Computed values

NaCl-type gallium(II) telluride, uniaxial strain ∥ [111]: -3% by HSE06 hybrid DFT (remark: without LO-TO splitting) => ω_max(Γ) 84 cm⁻¹; vs experimental value: unstrained GaTe (monoclinic layered, C2/m): highest zone-centre phonon = 283 cm⁻¹ (single crystal, 300 K, micro-Raman)
BaSn2O3 [C2/c] by DFT (PBEsol) => ε∞ (isotropic average) 6.203, zero-frequency electronic refractive index (directional average) 2.491